At the DFT (PBEsol) level, monoclinic Ga2AlAs3 [Cm] shows an average volume per atom of 22.8 A^3/atom.
At the CHGNet 0.3.0+D3(BJ) (machine-learned potential) level, hexagonal Sc2H3P3O9 [P63/m] (under biaxial strain of +0.75% in the (0001) plane) shows an average volume per atom of 13.3 A^3/atom. Measurements on unstrained Sc2H3P3O9 (P63/m) find a volume of 13.52 Å³/atom (293 K, diffraction).